First-principles data

| Crystal | Space group | expt. | Theory | Result |
|---|---|---|---|---|
| Mg5HgSe5Te | P3m1 | - | PET-OMat-S (machine-learned potential) | shear modulus (Hill average) 14.06 GPa; Young's modulus (Hill average) 37.95 GPa; elastic constant C11 62.84 GPa; elastic constant C12 35.10 GPa; elastic constant C13 29.36 GPa; elastic constant C33 65.46 GPa |
| AsCuF4 | Cmmm | - | PET-MAD-S 1.6 (machine-learned potential) | shear modulus (Hill average) 13.67 GPa; Young's modulus (Hill average) 38.56 GPa; Poisson's ratio (Hill average) 0.411; longitudinal speed of sound in a polycrystal 4.536 km/s; transverse speed of sound in a polycrystal 1.766 km/s; elastic Debye temperature 250.1 K |
| Fe5CoPtCu | P4/mmm | - | SevenNet-0 (machine-learned potential) | shear modulus (Hill average) 26.37 GPa; Young's modulus (Hill average) 75.36 GPa; elastic constant C11 187.6 GPa; elastic constant C12 186.7 GPa; elastic constant C13 157.4 GPa; elastic constant C33 214.5 GPa |
| Ge3Pb2Si | P3m1 | - | PET-MAD-S 1.6 (machine-learned potential) | shear modulus (Hill average) 24.07 GPa; Young's modulus (Hill average) 62.47 GPa; elastic constant C11 83.82 GPa; elastic constant C12 34.49 GPa; elastic constant C13 32.77 GPa; elastic constant C33 95.90 GPa |
| cubic strontium stannate | Pm-3m | - | LDA | shear modulus (Hill average) 101.1 GPa; Young's modulus (Hill average) 253.9 GPa; elastic constant C11 334.9 GPa; elastic constant C12 92.09 GPa; elastic constant C44 89.44 GPa |
| BPbSc3 | Pm-3m | - | GGA-PBEsol | shear modulus (Hill average) 71.13 GPa; Young's modulus (Hill average) 167.0 GPa; elastic constant C11 201.1 GPa; elastic constant C12 27.62 GPa; elastic constant C44 62.27 GPa; Poisson's ratio (Hill average) 0.174 |
| AuBiCuSn | P3m1 | - | PET-OMat-S (machine-learned potential) | shear modulus (Hill average) 15.35 GPa; Young's modulus (Hill average) 42.91 GPa; elastic constant C11 86.71 GPa; elastic constant C12 64.85 GPa; elastic constant C13 54.27 GPa; elastic constant C33 108.5 GPa |
| InAlAsSb | Pmm2 | - | GGA-PBE | shear modulus (Hill average) 27.01 GPa; Young's modulus (Hill average) 68.37 GPa |
| AlGaInP3 | C222 | - | MACE-MPA-0+D3(BJ) (machine-learned potential) | shear modulus (Hill average) 39.19 GPa; Young's modulus (Hill average) 102.3 GPa; highest zone-centre vibration of the computed cell 421.7 cm⁻¹; energy relative to the Imm2 order 2.435 meV/atom |
| MgPZn5 | P4/mmm | - | PET-OMat-S (machine-learned potential) | shear modulus (Hill average) 15.86 GPa; Young's modulus (Hill average) 43.71 GPa; elastic constant C11 81.84 GPa; elastic constant C12 46.23 GPa; elastic constant C13 46.20 GPa; elastic constant C33 97.88 GPa |
| Fe2PdPt | P4/mmm | - | MACE-MPA-0 (machine-learned potential) | shear modulus (Hill average) 79.45 GPa; Young's modulus (Hill average) 208.6 GPa; elastic constant C11 265.7 GPa; elastic constant C12 160.7 GPa; elastic constant C13 148.5 GPa; elastic constant C33 233.2 GPa |
| β-yttrium pyrosilicate | C2/m | shear modulus = 65 GPa, Young's modulus = 170 GPa, Poisson's ratio = 0.32 | GGA-PBEsol | shear modulus (Hill average) 59.35 GPa; Young's modulus (Hill average) 156.6 GPa; Poisson's ratio (Hill average) 0.320; longitudinal speed of sound in a polycrystal 7.448 km/s; transverse speed of sound in a polycrystal 3.836 km/s |